First-principles data

We ran r²SCAN+D3(BJ) on S4TiZr in Cm and found that its highest Γ-point phonon frequency of the simulation cell is 372.5 1/cm.

We ran DFT-PBEsol on SrCaSn2Te3S in Pm and found that its highest Γ-point phonon frequency of the simulation cell is 202.4 1/cm, its ΔH_mix relative to SrCaSn2Te4 (P2/m) and SrCaSn2S4 (P2/m) is 32.28 meV per atom and its reciprocal of the direction-averaged inverse hole effective mass is 0.320 m_e.

When As2BiMg4O12Sb in Amm2 is calculated with MACE-MPA-0 (machine-learned potential), the highest Γ-point phonon frequency of the simulation cell is 901.4 1/cm.

When Al3GaN5Sc in P1 is calculated with DFT-r2SCAN, the highest Γ-point phonon frequency of the simulation cell is 708.0 1/cm and the ΔH_mix relative to GaAl4N5 (I-4) and GaSc4N5 (I-4) is 36.10 meV per atom.

We ran DFT-r2SCAN on Cl4CsLi2Rb in Amm2 and found that its highest Γ-point phonon frequency of the simulation cell is 369.9 1/cm.

When AuInSeTe in P1 is calculated with DFT-r2SCAN, the highest Γ-point phonon frequency of the simulation cell is 221.3 1/cm and the ΔH_mix relative to AuInTe2 (P1) and AuInSe2 (P1) is 11.35 meV per atom.

When Mn3S2Te2Zn in Pm (shear strain of +1.2% between the [001] and [010] directions) is calculated with DFT-HSE06 (remark: doubtful: the differences between the cells may be largely numerical noise or rounding), the highest Γ-point phonon frequency of the simulation cell is 315.3 1/cm.

We ran r²SCAN+rVV10 on MnTe2Zn in P-4m2 and found that its highest Γ-point phonon frequency of the simulation cell is 225.4 1/cm and its max. atomic spin moment ms is 4.280 μB.

We ran DFT (LDA) on AlAs2B2GaP2 in Pm and found that its highest Γ-point phonon frequency of the simulation cell is 688.4 1/cm, its Hill-averaged shear modulus GH is 72.08 GPa, its E_Hill is 175.4 GPa, its Poisson's ratio (Voigt–Reuss–Hill average) is 0.217, its hardness (Vickers, empirical estimate) is 10.88 GPa and its polycrystalline longitudinal sound velocity is 6.924 km s⁻¹.

We ran rigid-ion Morse (force field) on MgO4SiZn in Cmc21 and found that its highest Γ-point phonon frequency of the simulation cell is 878.4 1/cm.

We ran DFT-PBEsol on Mg5CdTe6 in P31m and found that its highest Γ-point phonon frequency of the simulation cell is 257.7 1/cm.

We ran DFT-PBEsol on Bi2InO8Tl in C2/m and found that its highest Γ-point phonon frequency of the simulation cell is 646.5 1/cm.

When NaHgTe in C2/m is calculated with DFT-PBEsol, the highest Γ-point phonon frequency of the simulation cell is 194.2 1/cm.

When GeSi3 in C2/m is calculated with DFT (LDA), the highest Γ-point phonon frequency of the simulation cell is 510.1 1/cm.

When InLaO3 in R-3c is calculated with DFT-PBEsol, the highest Γ-point phonon frequency of the simulation cell is 627.3 1/cm.

We ran DFT-HSE06 on As3Fe4PTe4 in P1 and found that its highest Γ-point phonon frequency of the simulation cell is 405.5 1/cm and its ΔH_mix relative to FePTe (P21/c) and FeAsTe (P21/c) is 5.834 meV per atom.

When GeIr2Pb in P-6m2 is calculated with rev-vdW-DF2, the highest Γ-point phonon frequency of the simulation cell is 208.7 1/cm and the ΔH_mix relative to IrPb (P63/mmc) and IrGe (P63/mmc) is 67.45 meV per atom.

When In2GaAlN2P2 in Amm2 is calculated with DFT-PBEsol, the highest Γ-point phonon frequency of the simulation cell is 520.8 1/cm and the ΔH_mix relative to Ga3AlN2P2 (Amm2) and In3AlN2P2 (Amm2) is -3.333 meV per atom.

In the lab, unstrained MnTe (P63/mmc) shows an ordered moment of 4.35 μB (single crystal, for Mn, single-crystal neutron diffraction at 90 K). We ran DFT-r2SCAN on MnTe in Cmc21 (uniaxially strained by +2.4% along [100], zero transverse strain) and found that its highest Γ-point phonon frequency of the simulation cell is 192.8 1/cm, its max. atomic spin moment ms is 4.373 μB, its E_strain is 3.601 meV per atom and its σ (uniaxial, tension positive) is 1.398 GPa.

We ran DFT-PBEsol on AuLaO2 in P21/m and found that its highest Γ-point phonon frequency of the simulation cell is 639.0 1/cm.

When AsPSr3 in P3m1 is calculated with PET-MAD-S 1.6 (machine-learned potential) (remark: doubtful: it relaxed to a cell whose proportions differ from the given one's by over 8%), the highest Γ-point phonon frequency of the simulation cell is 233.2 1/cm and the ΔH_mix relative to Sr3P2 (P-3m1) and Sr3As2 (P-3m1) is 2.307 meV per atom.

When ClF2IK2 in I4mm is calculated with SevenNet-0 (machine-learned potential), the highest Γ-point phonon frequency of the simulation cell is 336.8 1/cm.

We ran EAM (force field) on AgAlCuPt in Pmmm and found that its highest Γ-point phonon frequency of the simulation cell is 307.1 1/cm.

We ran DFT-r2SCAN on Al3BaGaO8Sr in P3 and found that its highest Γ-point phonon frequency of the simulation cell is 922.4 1/cm.